DFT results

pretulite (ScPO4) was studied in PBEsol, quasi-harmonic to first order, where its average linear thermal expansion coefficient at 300 K (PBEsol) equals 5.4 10⁻⁶/K, its mean linear CTE (300–1000 K, PBEsol) equals 6.8 10⁻⁶/K and its mode-averaged Grüneisen parameter at 300 K calculated with the PBEsol functional equals 0.96. Measurements on it find a linear thermal expansion coefficient of 5.5 10⁻⁶/K (zircon, 293 to 1473 K, average over axes, high-temperature XRD). YBO3 in C2221 was studied in HSE06, where its calculated band gap E_g equals 6.40 eV. Within PBE, CeN in Fm-3m is found to have a net magnetic moment μ of 0.16 μ_B/atom. Ca2CoAlO5 in Ima2 was studied in r2SCAN+U, where its formation energy equals -2.75 eV per atom. Within r2SCAN, CsTaWO6 in Imma is found to have a mass density of 7.03 g/cm³ and a cohesive energy of 6.46 eV per atom. Within r2SCAN+rVV10, CoMnSe2 in P-3m1 is found to have a cell volume per atom of 18.1 A^3/atom. Within r2SCAN, Li3RhO3 in P-1 is found to have a cell volume per atom of 8.8 A^3/atom. UMn2Ge2 in I4/mmm was studied in r2SCAN, where its calculated band gap E_g equals 0.00 eV. When it is measured, the band gap is 0 eV (a metal, no gap). Within r2SCAN, LiFeAs in I-4m2 is found to have a cell volume per atom of 16.4 A^3/atom. As measured, LiFeAs (P4/nmm) has a volume of 14.94 Å³/atom (100 K, diffraction). Within r2SCAN, Pb2InNbO6 in P21/c is found to have a mass density of 8.54 g/cm³ and a cohesive energy of 5.16 eV per atom. Within r2SCAN, LiCo2P2 in I4/mmm is found to have a mass density of 5.06 g/cm³, a ΔE vs. competing phases of -21 meV atom⁻¹, a cohesive energy of 4.18 eV per atom and a density of states at the Fermi level of 0.43 per eV per atom. ThAl2 in Fd-3m was studied in r2SCAN, where its bulk elastic modulus equals 86 GPa. CaTaO2N in Pnma was studied in PBE, where its mass density equals 7.13 g/cm³, its ΔE vs. competing phases equals 62 meV atom⁻¹ and its cohesive energy equals 6.66 eV per atom. BPO4 in Cc was studied in HSE06, where its calculated direct band gap equals 9.16 eV, its mass density equals 2.68 g/cm³ and its ΔE vs. competing phases equals 8 meV atom⁻¹. Experimentally, BPO4 (tetragonal, I-4) has a density of 2.807 g/cm³ (X-ray density, hydrothermally grown). NaC6 in P63/mmc (compare: mixture) was studied in RPBE, where its volume calculated with the RPBE functional equals 11.12 A^3/atom and its formation energy computed using the RPBE functional equals 0.062 eV per atom. Ra2PdTeO6 in C2/m was studied in r2SCAN, where its cell volume per atom equals 15.6 A^3/atom. Within the learned potential PET-MAD, at its own relaxed structure and not DFT's, Th5Ge3Te4 in P-3m1 is found to have a volume V after geometry optimisation with a machine-learned force field of 34.64 A^3/atom, an E_f (MLIP energies, MLIP-relaxed geometries) of -1.156 eV per atom and a ΔE_MLIP vs. competing phases (all phases MLIP-relaxed) of 118 meV atom⁻¹. Within HSEsol, AuAlSe2 in P42/m is found to have a net magnetic moment μ of 0.00 μ_B/atom. Ni4FeO5 in C2/m was studied in r2SCAN linear response, where its linear-response magnon bandwidth W equals 174 meV, its Curie-Weiss temperature from linear response equals -333 K, its magnon velocity from linear response equals 38.8 km/s and its Néel temperature in the mean-field approximation (linear response) equals 565 K. Cs2RhCl6 in I4/mmm was studied in r2SCAN+rVV10, where its mass density equals 3.76 g/cm³, its ΔE vs. competing phases equals -18 meV atom⁻¹ and its cohesive energy equals 3.26 eV per atom. Within r2SCAN+U, Cu4CrBr6Cl in F-43m is found to have a net magnetic moment μ of 0.25 μ_B/atom. YFeB4 in Cmmm (spin-unpolarized) was studied in r2SCAN, where its bulk elastic modulus equals 222 GPa. Within r2SCAN, BaSrHf2O6 in Imm2 is found to have a formation energy of -3.64 eV per atom. Within r2SCAN+U, Li2Ni3SnO8 in C2/m is found to have a maximum local moment m_max of 0.98 μB, a spontaneous magnetization of 0.16 T and an E(lowest non-FM order) − E(FM) of 4 meV per magnetic atom.